| compound | symmetry | system | functional | remark | result | experiment |
|---|---|---|---|---|---|---|
| cobalt chloride | - | nanosheet | HSE | - | highest spin magnetic moment among all atomic sites 2.677 μB | - |
| Rb2KNiO3 | P21/c | - | PBE+U | - | highest spin magnetic moment among all atomic sites 1.990 μB | - |
| La-Co-In-Ga compound LaCoIn3Ga | Cmcm | - | GGA-PBE | - | highest spin magnetic moment among all atomic sites 0.000 μB | - |
| NaVSe2 | R-3m | - | r²SCAN | - | highest spin magnetic moment among all atomic sites 1.909 μB | - |
| LiFeS2O8 | C2/m | -0.75% biaxial strain in the (100) plane | GGA-PBEsol | - | highest spin magnetic moment among all atomic sites 3.794 μB; elastic strain energy 0.495 meV/atom; avg. in-plane stress (+ = tension) -0.814 GPa | unstrained LiFeS2O8 (P21/c): ordered moment = 4.33 μB (for Fe, 1.85 K, neutron powder diffraction) |
| copper(II) fluoride | - | nanosheet | PBE+U | - | highest spin magnetic moment among all atomic sites 0.827 μB | - |
| cobalt silver aluminum arsenide (Co2Ag2AlAs) | P3m1 | +3% uniaxial strain along [0001] | optB86b-vdW | doubtful | highest spin magnetic moment among all atomic sites 0.000 μB | - |
| CdMnTe2 | Cm | - | r²SCAN0 | - | highest spin magnetic moment among all atomic sites 4.502 μB | - |
| magnesium vanadium oxide (MgV2O4) | I41/amd | - | r²SCAN | doubtful: differences from other cells or methods may come from unequal k-meshes, smearings or other settings | highest spin magnetic moment among all atomic sites 1.433 μB | ordered moment = 0.7 μB (for V, neutron diffraction) |
| B2 CuZr | - | - | RPBE | doubtful | highest spin magnetic moment among all atomic sites 0.002 μB | - |
| Mn5SbO12 | C2/m | - | PBE+D3(BJ) | - | highest spin magnetic moment among all atomic sites 2.848 μB | - |
| strontium cobalt tungsten sulfide (Sr2CoWS6) | Fm-3m | at 4 GPa | DFT-LDA | - | highest spin magnetic moment among all atomic sites 0.789 μB | - |
| gadolinium nickel ruthenium oxide (Gd2NiRuO6) | P21/c | - | PBE+U | - | highest spin magnetic moment among all atomic sites 6.850 μB | - |
| potassium lithium manganese oxide (KLiMnO2) | C2/m | - | PBE+U | - | highest spin magnetic moment among all atomic sites 4.460 μB | - |
| scandium nickel carbide (Sc2Ni17C3) | R-3m | - | GGA-PBE | - | highest spin magnetic moment among all atomic sites 0.000 μB | - |
| potassium manganese zinc fluoride (K4Mn3ZnF12) | Im-3m | - | PBE+U | - | highest spin magnetic moment among all atomic sites 4.670 μB | - |